Computed values

[DFT-LDA] hexagonal CdO [P63mc]: V/N = 15.8 Å3/atom [lab value: CdO (Fm-3m): volume 12.94 Å³/atom (diffraction)]
[DFT (PBEsol)] tetragonal HfHgPd [P4/nmm], on the lattice of MgHfPd: average DOS within approximately ±0.2 eV of the Fermi level = 0.504 states/eV per atom